According to DFT (PBEsol), hexagonal CsVI<sub>3</sub> (space group P6<sub>3</sub>/mmc, No. 194) has a volume per atom of 38 Å^3/atom. Experimentally, it has a volume of 38.72 Å³/atom (diffraction).
At the PBE+D3(BJ) level, an ultrathin sheet of BiSbSTe<sub>2</sub> (two layers, turned 180°, Te over Sb) shows a bilayer E<sub>bind</sub> per unit area of 0.407 J/m^2.
At the DFT (PBEsol) level, Cd3STeSe (space group Pmm2) (superlattice with 1/1 periodicity) shows a calculated electronic band gap of 0.4 eV.
At the PBE+D3(BJ) level, SnGeSe4 (space group P-3m1) (1 + 1 superlattice) shows an elastic modulus C<sub>33</sub> of 29.71 GPa, an elastic modulus C<sub>44</sub> of 10.10 GPa and a Voigt-Reuss-Hill Poisson ratio ν<sub>VRH</sub> of 0.286.
According to SevenNet-l3i5 (machine-learned potential), rhombohedral ordered Hg<sub>0.5</sub>Zn<sub>0.5</sub>S<sub>0.5</sub>Se<sub>0.5</sub> (space group R3m, No. 160) has a formation energy of -0.4 eV per atom.
At the DFT (PBE) level, tetragonal HfVO<sub>4</sub> (space group I-4m2, No. 119) shows a calculated electronic band gap of 0.0 eV.
At the DFT (PBE) level, orthorhombic LaTeCl (space group Pnma, No. 62) shows an electron band mass of 0.54 m₀.
At the PBE+D3(BJ) level, a sheet of InTe shows a formation energy of -0.2 eV per atom.